Simulation summary

1. MgInBr3 [Pnma], neutral Mg vacancy, 40-atom cell: DFT-HSE06 theoretical widest gap near the Fermi level 1.897 eV, theoretical gap between filled and empty levels 1.897 eV
2. CaV2O5 [P21/m], Hf substituting for Ca, 1 in 4: LC-ωPBE (remark: doubtful: the cell isn't fully relaxed) theoretical widest gap near the Fermi level 5.215 eV, theoretical gap between filled and empty levels 5.215 eV, net spin moment of the cell 0.000 μB, largest spin moment on one atom 1.184 μB
3. MoS3Se5W3 [Pm], As substitutional on Se (site 5 of 5), sublattice concentration 1/20: DFT-HSE06 theoretical widest gap near the Fermi level 1.244 eV, theoretical gap between filled and empty levels 0.000 eV
4. GeI2 [P6_3mc], Pb substitutional on Ge, sublattice concentration 1/8: DFT-HSE06 theoretical widest gap near the Fermi level 2.594 eV, theoretical gap between filled and empty levels 2.594 eV; vs measured: undoped GeI2 (P-3m1): band gap = 2.59 eV (optical measurement)
5. AsSb3Sn2Zn2 [C2]: DFT-HSE06 theoretical widest gap near the Fermi level 0.423 eV, theoretical gap between filled and empty levels 0.423 eV
6. 6H-ZnS [P63mc], Zr substituting for Zn (site 3 of 3), 1 in 18: RS-DDH theoretical widest gap near the Fermi level 2.466 eV, theoretical gap between filled and empty levels 0.648 eV; vs measured: undoped ZnS (6H, P63mc): band gap = 3.84 eV
7. AgBiP2S6 [P-1], Sb substitutional on Bi, sublattice concentration 1/4: DD-r2SCANH theoretical widest gap near the Fermi level 2.242 eV, theoretical gap between filled and empty levels 2.242 eV; vs measured: undoped AgBiP2S6 (P-1): band gap = 1.7 eV (powder, 295 K, diffuse reflectance)
8. LaYS3 [P21/m], P substituting for S (5-fold site), 1 in 24: r2SCAN0 theoretical widest gap near the Fermi level 2.326 eV, theoretical gap between filled and empty levels 2.326 eV, net spin moment of the cell 1 μB, largest spin moment on one atom 0.554 μB
9. BaLaNO [Pmc21], neutral N interstitial, 32-atom cell: r2SCAN0 theoretical widest gap near the Fermi level 2.305 eV, theoretical gap between filled and empty levels 2.305 eV, net spin moment of the cell 1 μB, largest spin moment on one atom 0.210 μB
10. O4SnSr2 [Cmce], Lu substitutional on Sr, sublattice concentration 1/8: optB88-vdW theoretical widest gap near the Fermi level 2.480 eV, theoretical gap between filled and empty levels 0.000 eV; vs measured: undoped O4SnSr2 (Cmce): optical gap = 4.6 eV (roughly, at an unstated temperature, by optical absorption)
11. CaF8HfLi2 [I-4], neutral vacant F site (next to 1 Li), 24-atom host supercell: DD-r2SCANH theoretical widest gap near the Fermi level 7.584 eV, theoretical gap between filled and empty levels 4.100 eV, net spin moment of the cell 1 μB, largest spin moment on one atom 0.161 μB
12. Cd2SeTe [Pmm2], neutral vacant Cd site (site 3 of 6), 24-atom host supercell: r2SCAN+D3(BJ)-ATM (remark: doubtful: the cell, or its vacuum, may be too small for this result) theoretical widest gap near the Fermi level 1.208 eV, theoretical gap between filled and empty levels 1.208 eV
13. N6Sr [Fddd], O substitutional on N (3-fold site), sublattice concentration 1/36: DFT-HSE06 (remark: doubtful: the cell isn't fully relaxed) theoretical widest gap near the Fermi level 3.079 eV, theoretical gap between filled and empty levels 3.079 eV, net spin moment of the cell 1 μB, largest spin moment on one atom 0.205 μB
14. Cl2La2Pb [P-3m1], neutral vacant Pb site, 30-atom host supercell: HSE06+D3(BJ) (remark: doubtful: the moment doesn't fit the electron count, so bands are partly filled on this k-mesh) theoretical widest gap near the Fermi level 0.451 eV, theoretical gap between filled and empty levels 0.000 eV, net spin moment of the cell 0.500 μB, largest spin moment on one atom 0.037 μB
15. hexagonal BrHg2N, Se substitutional on Br (6-fold site), sublattice concentration 1/8: DFT-HSE06 theoretical widest gap near the Fermi level 1.188 eV, theoretical gap between filled and empty levels 1.188 eV, net spin moment of the cell 1 μB, largest spin moment on one atom 0.862 μB
16. Cd3Hg3S4Se2 [P3m1], neutral S vacancy (site 1 of 4), 36-atom cell: DFT (LDA) (remark: doubtful) theoretical widest gap near the Fermi level 0.408 eV
17. Hg2S3Zn [C2], Ga substitutional on Hg, 12.5% Ga doping: HLE16 theoretical widest gap near the Fermi level 0.879 eV, theoretical gap between filled and empty levels 0.377 eV
18. delafossite AgAlO2 [R-3m], Se substitutional on O, sublattice concentration 1/26: PBE0 (remark: doubtful: the cell isn't fully relaxed) theoretical widest gap near the Fermi level 3.333 eV, theoretical gap between filled and empty levels 3.333 eV; vs measured: undoped AgAlO2 (3-layer polytype, R-3m): band gap = 3.2 eV (powder, diffuse reflectance)
19. MgMoN2 [P63/mmc], Ge substituting for Mo, 25% Ge: r2SCAN+D3(BJ)-ATM+SOC theoretical widest gap near the Fermi level 0.827 eV, theoretical gap between filled and empty levels 0.827 eV
20. MgZn2O3 [Amm2], Ga substituting for Zn (site 3 of 4), 1 in 8: DFT-HSE06 theoretical widest gap near the Fermi level 2.314 eV, theoretical gap between filled and empty levels 0.000 eV; vs measured: MgZn2O3 (alloy, P63mc): band gap = 3.99 eV (film, optical transmission)
21. tetragonal O4Pb3, Mo substitutional on Pb (3-fold site), sublattice concentration 1/12: DD-r2SCANH theoretical widest gap near the Fermi level 2.430 eV, theoretical gap between filled and empty levels 2.430 eV; vs measured: undoped O4Pb3 (red lead, P42/mbc): band gap = 2.25 eV
22. IRb4Sn2Te9 [P1], large pair separation: DFT-HSE06 theoretical widest gap near the Fermi level 0.882 eV, theoretical gap between filled and empty levels 0.882 eV
23. Bi2InS4Cl [C2/m]: DFT-HSE06 theoretical widest gap near the Fermi level 2.435 eV, theoretical gap between filled and empty levels 2.435 eV
24. Fr2Se2Zn [Ibam], Ga substitutional on Zn, sublattice concentration 1/6: DFT-r2SCAN theoretical widest gap near the Fermi level 1.730 eV, theoretical gap between filled and empty levels 0.054 eV